Computed values

| Formula | Space group | System | Method | Remark | Result | experiment |
|---|---|---|---|---|---|---|
| alpha-Ta2C | P-3m1 | (10-10) surface, 10.7 Å film | DFT-PBEsol | - | surface energy σ 3.94 J/m2 | - |
| SnHfS4 | Pc | (010) slab, 6.3 Å thick | AM05 | - | calculated band gap Eg 0.76 eV | - |
| Al2Cl5F | I4/mmm | - | vdW-DF-cx | doubtful | hole effective mass (harmonic mean over directions) 0.788 m_e | - |
| Bi2Se | P-3m1 | Mo substituting for Bi (site 2 of 4), 4.17% Mo | DFT-PBEsol | doubtful | average DOS within approximately ±0.4 eV of the Fermi level 0.480 states/eV per atom | - |
| Al7P6As | Cm | neutral P vacancy (VP) (site 4 of 6), supercell of 42 atoms | DFT-PBEsol | - | calculated largest gap near EF 1.076 eV; calculated occupied-unoccupied gap 0.000 eV | - |
| Mo2AlN3 | R32 | - | DFT-PBE | - | volume per atom 9.8 Å3/atom | - |
| K2BrCl | P4/mmm | - | DFT-PBEsol | - | mean high-frequency relative permittivity 2.835; polarization-averaged long-wavelength refractive index 1.684; birefringence (ne − no) 0.005 | - |
| rock-salt SrO | - | - | DFT-PBEsol | - | lattice constant a 5.133 Å; ρ 5.089 g cm⁻³; mean distance to the closest neighbouring atom 2.566 Å; min. internuclear distance 2.566 Å | a = 5.15 Å (rock salt), density = 5.1 g/cm³ (rock-salt) |
| In2FeO4 | Fd-3m | - | DFT-PBEsol | - | net spin moment 0.59 μB per atom | - |
| GeSi4C | P3m1 | (11-20) slab, 5.4 Å thick | DFT-PBE | doubtful: it includes the strain energy of another functional's geometry | surface energy σ 0.73 J/m2 | - |
| 3C-GaP | - | - | DFT-PBEsol | - | static εr 12.7 | static permittivity = 11.1 (zincblende, 300 K) |
| Mg3Zn5Te8 | Cm | - | r2SCAN+D3(BJ)-ATM | - | mixing enthalpy with respect to P63mc MgTe and P63mc ZnTe 16.87 meV/atom | - |
| Ca2SiCO6 | R32 | - | MACE-MPA-0 (machine-learned potential) | - | volume per atom 13.6 Å3/atom | - |
| TaAlBa2O6 | Fm-3m | Hf-for-Al substitution (HfAl), substituted fraction x = 1/4 | DFT-r2SCAN | - | calculated largest gap near EF 3.726 eV; calculated occupied-unoccupied gap 0.000 eV | - |
| zinc-blende GaAs | F-43m | Fe-for-Ga substitution (FeGa), substituted fraction x = 1/27 | DFT-PBE | doubtful | substitution energy 1.73 eV | - |
| TiVO4 | P21/m | - | PBEsol0 | - | calculated band gap Eg 3.22 eV | - |
| AlGa4As5 | Imm2 | neutral Ga on the As site (GaAs) (next to 4 Ga), 30-atom supercell, referenced to the pure elements | MACE-MPA-0 (machine-learned potential) | - | E_form 1.32 eV | - |
| MoNb | I41/amd | (110) slab, 4.5 Å thick | DFT (LDA) | - | surface energy σ 2.90 J/m2 | - |
| B2 FeCo | Pm-3m | - | DFT-PBEsol | - | volume per atom 11.1 Å3/atom | volume = 11.66 Å³/atom (diffraction) |
| Zn2Mg3O5 | R-3m | neutral Zn on the Mg site (ZnMg) (site 1 of 2), supercell of 40 atoms | DFT-PBE | - | average nearest-neighbor outward relaxation at the defect site 0.027 Å; maximum atomic displacement in the host lattice 0.029 Å | - |
| TiSe | Pnma | (100) slab, 9.6 Å thick | DFT-PBEsol | - | E_vac − EF 4.73 eV | - |
| 3R-TaS2 | - | two-dimensional structure, 3-layer stack | PBE+D3(BJ) | - | E_vac − EF 5.97 eV | TaS2 (P63/mmc): work function = 5.6 eV |
| zinc-blende InAs | F-43m | - | B3LYP | - | calculated largest gap near EF 0.789 eV; calculated occupied-unoccupied gap 0.789 eV | band gap = 0.35 eV (300 K) |
| Ti2ZrHf2N5 | I4/mmm | (110) slab, 4.4 Å thick | DFT-PBEsol | - | calculated band gap Eg 0.00 eV | - |